According to HSE06@PBE, 3R-InSe has a calculated smallest direct gap of 0.996 eV. As measured, it has a smallest direct gap of 1.35 eV (rhombohedral).

According to GGA-PBEsol, monoclinic Mg4CuGaO6 (P2/m) (pressure: 2 GPa) has a calculated smallest direct gap of 0.790 eV.

According to HSE06@PBE, tetragonal Ba2HfZrO6 (P4/mmm) (+1.5% uniaxial deformation along [100]) has a calculated smallest direct gap of 5.106 eV.

At the LDA level, rhombohedral SnSi4C5 (R3m) (+1% equibiaxial strain in (10-10)) shows a calculated smallest direct gap of 2.003 eV.

According to HSE06@PBE, monoclinic In3AlP2As2 (Cm) has a calculated smallest direct gap of 1.281 eV.

At the HSE level, hexagonal In2SeS (P-6m2) shows a calculated smallest direct gap of 1.124 eV.

At the r²SCAN level, a sheet of SnBi2Te4 shows a calculated smallest direct gap of 1.063 eV.

According to WC, Cs2HgF4 (I4/mmm) (+1.5% biaxial strain in the (001) plane) has a calculated smallest direct gap of 3.393 eV.

According to GW (G₀W₀@PBE), 1T-SnSe2 (P-3m1) (+1% uniaxial deformation along [1-100]) has a calculated smallest direct gap of 1.212 eV. As measured, unstrained SnSe2 (CdI2 type, P-3m1) has a smallest direct gap of 1.62 eV (single crystal, 300 K, forbidden direct transitions, optical absorption edge).

At the GW (G₀W₀@LDA) level, ZnO (F-43m) (+3% uniaxial strain along [111]) shows a calculated smallest direct gap of 2.065 eV. In experiments on unstrained ZnO (zinc blende, F-43m), the band gap is 3.27 eV.

At the HSE level, ceria (CeO2) (Fm-3m) (+2% uniaxial strain along [110], other dimensions held) shows a calculated smallest direct gap of 3.521 eV. Measurements on unstrained CeO2 (cubic fluorite, Fm-3m) find a smallest direct gap of 3.27 eV (powder, UV-vis absorption).

According to rev-vdW-DF2, monoclinic Sn3PtSe8 (C2/m) (+0.5% equibiaxial strain in (001)) has a calculated smallest direct gap of 0.745 eV.

According to HSE06@PBE, Pb2LaNbO6 (Pmm2) has a calculated smallest direct gap of 3.126 eV.

According to PBE0, monoclinic HfTiO4 (C2/m) has a calculated smallest direct gap of 5.813 eV.

At the GW (G₀W₀@LDA) level, lonsdaleite Si (-1.5% equibiaxial strain in (0001)) shows a calculated smallest direct gap of 1.883 eV. Experimentally, unstrained Si (diamond, Fd-3m) has a smallest direct gap of 3.4 eV (approximate).

According to r²SCANh, orthorhombic Hf2ZrSiO8 (Amm2) (at the lattice parameters of Hf2ZrTiO8) has a calculated smallest direct gap of 4.723 eV.

According to HSEsol, orthorhombic TiO2 (Pbcn) (at the lattice parameters of GeO2) has a calculated smallest direct gap of 4.231 eV. In experiments on unstrained TiO2 (anatase, I41/amd), the smallest direct gap is 3.5 eV.

According to GW (G₀W₀@PBEsol), Na2TaNbO6 (R-3) (-3% uniaxial strain along [0001]) has a calculated smallest direct gap of 3.538 eV.

According to PBE0, Ca2NH (P-3m1) (-1% uniaxial strain along [0001]) has a calculated smallest direct gap of 3.457 eV.

According to GGA-PBE, beta-CsCl has a calculated smallest direct gap of 5.092 eV. Experimentally, CsCl (Pm-3m) has a band gap of 8.2 eV.

At the r²SCAN level, tetragonal LaCuTa2O7 (I-4m2) (remark: doubtful: the gap is so narrow that the bands may be crossed or inverted) shows a calculated smallest direct gap of 0.143 eV.

At the HSE06@PBE level, orthorhombic SrSi6N8 (Imm2) (-4.5% uniaxial deformation along [001]) shows a calculated smallest direct gap of 5.068 eV.

According to HSE06@PBE, cubic AlN (Fm-3m) has a calculated smallest direct gap of 7.134 eV. Experiment gives AlN (F-43m) a smallest direct gap of 5.93 eV (film, spectroscopic ellipsometry).

At the GW (G₀W₀@PBE) level, tetragonal SnS2 (I-42d) shows a calculated smallest direct gap of 2.655 eV. In the lab, SnS2 (P-3m1) shows a smallest direct gap of 2.88 eV (optical measurement).

According to HSEsol, trigonal PbGeCO (P3m1) (at the lattice parameters of PbSnCO) has a calculated smallest direct gap of 1.677 eV.

At the AM05 level, wurtzite BeO shows a calculated smallest direct gap of 7.614 eV. Experimentally, it has a band gap of 10.6 eV.

According to PBE+D4, GaAl3N4 (Pm) (+1% biaxial strain in the (010) plane) has a calculated smallest direct gap of 3.368 eV. Experimentally, GaAl3N4 (alloy, P63mc) has a band gap of 5.2 eV (film, doped, 295 K, photoluminescence).

At the GW (G₀W₀@PBE) level, Al3PAs2 (P3m1) shows a calculated smallest direct gap of 3.037 eV.

According to GW (G₀W₀@PBEsol), CO2 (P3121) has a calculated smallest direct gap of 9.312 eV.

At the GGA-PBEsol level, rhombohedral CsPbCl3 (R3m) ((0001) plane strained biaxially by +1%, remaining dimensions unchanged) shows a calculated smallest direct gap of 1.894 eV.

At the GGA-PBE level, cubic SrTiO3 (Pm-3m) (+3% uniaxial strain along [001], other dimensions held) shows a calculated smallest direct gap of 2.144 eV. Experimentally, unstrained SrTiO3 (perovskite, Pm-3m) has a smallest direct gap of 3.75 eV (ellipsometry).

According to LDA, cubic Ti4PdPt3Sn4 (P-43m) has a calculated smallest direct gap of 0.729 eV.